Formula & Space group & System & Method & Remark & Result & experiment \\
\hline
Zn$_{4}$TeSe$_{3}$ & P$\bar{4}$3m & neutral selenium on the tellurium site (SeTe), simulation box of 32 atoms & HSE06@PBE & - & theoretical max. energy gap near E$_{F}$ 1.984 eV; theoretical gap between the highest occupied and lowest unoccupied levels 1.984 eV & - \\
sodium beryllium antimonide (NaBeSb) & P6$_{3}$/mmc & gallium replacing beryllium (GaBe), -1.6% biaxial strain in the (0001) plane, 1/8 doping & PBEsol+D3 & doubtful & theoretical max. energy gap near E$_{F}$ 0.494 eV & - \\
SnSb2S2Te2 & - & neutral S-on-Te antisite (next to 3 Sb) in a sheet, under -0.5% of biaxial strain in its plane, 28-atom cell & optB86b-vdW & - & theoretical max. energy gap near E$_{F}$ 0.316 eV; theoretical gap between the highest occupied and lowest unoccupied levels 0.316 eV & - \\
Ba3Hf2SnO9 & P4/mmm & - & PW91 & - & theoretical max. energy gap near E$_{F}$ 2.771 eV; theoretical gap between the highest occupied and lowest unoccupied levels 2.771 eV & - \\
magnesium zinc oxide (Mg$_{2}$ZnO$_{3}$) & Immm & - & hybrid DFT (HSE06) & - & theoretical max. energy gap near E$_{F}$ 4.446 eV; theoretical gap between the highest occupied and lowest unoccupied levels 4.446 eV & - \\
SiGe & Imm2 & aluminum replacing silicon (AlSi) (site 1 of 3), 1/15 substitution & DFT (PBEsol) & - & theoretical max. energy gap near E$_{F}$ 0.359 eV; theoretical gap between the highest occupied and lowest unoccupied levels 0.000 eV & Si0.5Ge0.5 (alloy, amorphous): optical gap = 1.43 eV (film, hydrogenated a-Si,Ge:H, about 50 at.% Ge, magnetron sputtered, Tauc plot) \\
Sn3SiO8 & Cmmm & neutral O vacancy (next to 3 Sn), 24-atom cell & DFT (PBEsol) & - & theoretical max. energy gap near E$_{F}$ 1.471 eV; theoretical gap between the highest occupied and lowest unoccupied levels 1.471 eV & - \\
Mg$_{2}$SnGeO$_{6}$ & R3 & neutral tin interstitial (Sn$_{i}$), simulation box of 40 atoms & HSE06@PBE & - & theoretical max. energy gap near E$_{F}$ 2.796 eV; theoretical gap between the highest occupied and lowest unoccupied levels 2.796 eV & - \\
copper gallium aluminum oxide (Cu$_{2}$GaAlO$_{4}$) & P$\bar{3}$m1 & neutral copper on the aluminum site (CuAl), 32-atom supercell at -1.2% (0001) epitaxial strain & DFT (PBEsol) & doubtful: the moment doesn't fit the electron count, so bands are partly filled on this k-mesh & theoretical max. energy gap near E$_{F}$ 0.756 eV; theoretical gap between the highest occupied and lowest unoccupied levels 0.000 eV & undoped CuAl0.5Ga0.5O2 (alloy, R-3m): band gap = 2.84 eV (optical absorption) \\
gallium aluminum antimonide (Ga$_{4}$AlSb$_{5}$) & Cm & phosphorus replacing antimony (PSb) (site 1 of 5), 1/15 substitution & PBE0@PBE & - & theoretical max. energy gap near E$_{F}$ 1.768 eV; theoretical gap between the highest occupied and lowest unoccupied levels 1.768 eV & Al0.2Ga0.8Sb (alloy, F-43m): band gap = 0.94 eV (300 K, cast ingot, p-type 8.6e17 to 2.8e18 cm-3, optical) \\
Zn$_{2}$SSe & P3m1 & aluminum replacing zinc (AlZn) (site 1 of 6), 16.7% Al doping & PBE+SOC & - & theoretical max. energy gap near E$_{F}$ 0.927 eV; theoretical gap between the highest occupied and lowest unoccupied levels 0.000 eV & - \\
GaAlSeS & P3m1 & germanium replacing gallium (GeGa) (next to 1 Ga and 3 S), 1/8 substitution & PBE+D3 & doubtful: the moment doesn't fit the electron count, so bands are partly filled on this k-mesh & theoretical max. energy gap near E$_{F}$ 0.344 eV; theoretical gap between the highest occupied and lowest unoccupied levels 0.000 eV & - \\
Ge$_{3}$Si$_{3}$N$_{8}$ & R3 & bismuth replacing silicon (BiSi), 1/6 substitution & PBE0 & - & theoretical max. energy gap near E$_{F}$ 1.522 eV; theoretical gap between the highest occupied and lowest unoccupied levels 0.000 eV & - \\
GeSi$_{2}$N$_{4}$ & P2$_{1}$/m & carbon replacing nitrogen (CN) (site 3 of 4), 1/16 substitution & DFT (LDA) & - & theoretical max. energy gap near E$_{F}$ 2.699 eV; theoretical gap between the highest occupied and lowest unoccupied levels 0.288 eV & - \\
GaPO$_{4}$ & I$\bar{4}$ & - & DFT (PBEsol) & - & theoretical max. energy gap near E$_{F}$ 4.669 eV; theoretical gap between the highest occupied and lowest unoccupied levels 4.669 eV & GaPO4 (P3121): band gap = 7.1 eV \\
Cd$_{2}$SeTe & P$\bar{4}$m2 & - & hybrid DFT (HSE06) & - & theoretical max. energy gap near E$_{F}$ 1.296 eV; theoretical gap between the highest occupied and lowest unoccupied levels 1.296 eV & - \\
PbMgSeTe & R3m & neutral selenium vacancy defect (VSe), simulation box of 28 atoms & r2SCAN+rVV10 & - & theoretical max. energy gap near E$_{F}$ 0.822 eV; theoretical gap between the highest occupied and lowest unoccupied levels 0.822 eV & - \\
aluminum gallium nitride (Al$_{5}$GaN$_{6}$) & P31m & - & hybrid DFT (HSE06) & - & theoretical max. energy gap near E$_{F}$ 5.347 eV; theoretical gap between the highest occupied and lowest unoccupied levels 5.347 eV & - \\
magnesium zinc oxide (MgZnO$_{2}$) & P3m1 & ε$_{biaxial}$ = +0.8%, strain plane (0001) & revPBE & - & theoretical max. energy gap near E$_{F}$ 1.822 eV; theoretical gap between the highest occupied and lowest unoccupied levels 1.822 eV & MgZnO2 (alloy, P63mc): band gap = 4.5 eV (film) \\
Mg3Zn4O7 & Cm & N substituting for O (site 1 of 7), 7.14% N & HSEsol & doubtful & theoretical max. energy gap near E$_{F}$ 1.561 eV & - \\
AlTaO4 & P2/c & - & HSE06@PBE & - & theoretical max. energy gap near E$_{F}$ 5.569 eV; theoretical gap between the highest occupied and lowest unoccupied levels 5.569 eV & - \\
tin sulfide (SnS$_{2}$) & Fd$\bar{3}$m & neutral tin on the sulfur site (SnS), simulation box of 24 atoms & PBE+D3(BJ) & - & theoretical max. energy gap near E$_{F}$ 0.241 eV; theoretical gap between the highest occupied and lowest unoccupied levels 0.000 eV & undoped SnS2 (berndtite, P-3m1): band gap = 2.1 eV \\
Mo4SSe3Te4 & P3m1 & Sb substituting for Te (site 4 of 4), 1 in 12 & optB88-vdW & doubtful & theoretical max. energy gap near E$_{F}$ 0.281 eV & - \\
zirconium selenide (ZrSe$_{2}$) & P2$_{1}$/c & nitrogen replacing selenium (NSe) (4-fold site), 1/16 substitution & GFN1-xTB (tight binding) & doubtful: it relaxed to a cell whose proportions differ from the given one's by over 8% & theoretical max. energy gap near E$_{F}$ 0.323 eV; theoretical gap between the highest occupied and lowest unoccupied levels 0.000 eV & undoped ZrSe2 (P-3m1): band gap = 1.12 eV (single crystal, optical absorption) \\
ZrSSe & P3m1 & neutral fluorine at an interstitial site (F$_{i}$), simulation box of 27 atoms & PBE+D3(BJ) & - & theoretical max. energy gap near E$_{F}$ 0.627 eV; theoretical gap between the highest occupied and lowest unoccupied levels 0.000 eV & undoped ZrSSe (alloy, P-3m1): band gap = 1.32 eV (optical absorption) \\
Hf2GeSiO8 & I-4 & neutral O vacancy (next to 1 Ge), 24-atom cell & HSE06@PBE & - & theoretical max. energy gap near E$_{F}$ 4.509 eV; theoretical gap between the highest occupied and lowest unoccupied levels 4.509 eV & - \\
Ta2O5 & Pbam & - & PBE0@PBE & - & theoretical max. energy gap near E$_{F}$ 5.542 eV; theoretical gap between the highest occupied and lowest unoccupied levels 5.542 eV & Ta2O5 (phase not stated): band gap = 4.2 eV (300 K) \\
alpha-Ga2O3 & R-3c & - & DFT (LDA) & - & theoretical max. energy gap near E$_{F}$ 2.746 eV; theoretical gap between the highest occupied and lowest unoccupied levels 2.746 eV & band gap = 5.1 eV (α, corundum) \\
SrSO3 & P21/m & neutral O vacancy (site 1 of 2), 30-atom cell & HSE06@PBE & - & theoretical max. energy gap near E$_{F}$ 4.258 eV; theoretical gap between the highest occupied and lowest unoccupied levels 4.258 eV & - \\
indium gallium aluminum antimonide (In$_{4}$GaAlSb$_{6}$) & Pm & - & LAK & - & theoretical max. energy gap near E$_{F}$ 0.418 eV; theoretical gap between the highest occupied and lowest unoccupied levels 0.418 eV & - \\
tungsten molybdenum sulfide (WMo$_{3}$S$_{8}$) & Pmm2 & arsenic replacing sulfur (AsS) (site 3 of 4), 1/16 substitution & DFT (PBE) & - & theoretical max. energy gap near E$_{F}$ 0.509 eV; theoretical gap between the highest occupied and lowest unoccupied levels 0.000 eV & - \\
titanium sulfide (TiS$_{3}$) & P2$_{1}$/m & ε$_{biaxial}$ = +0.75%, strain plane (001) & GFN1-xTB (tight binding) & - & theoretical max. energy gap near E$_{F}$ 0.601 eV; theoretical gap between the highest occupied and lowest unoccupied levels 0.601 eV & unstrained TiS3 (P21/m): band gap = 1.3 eV \\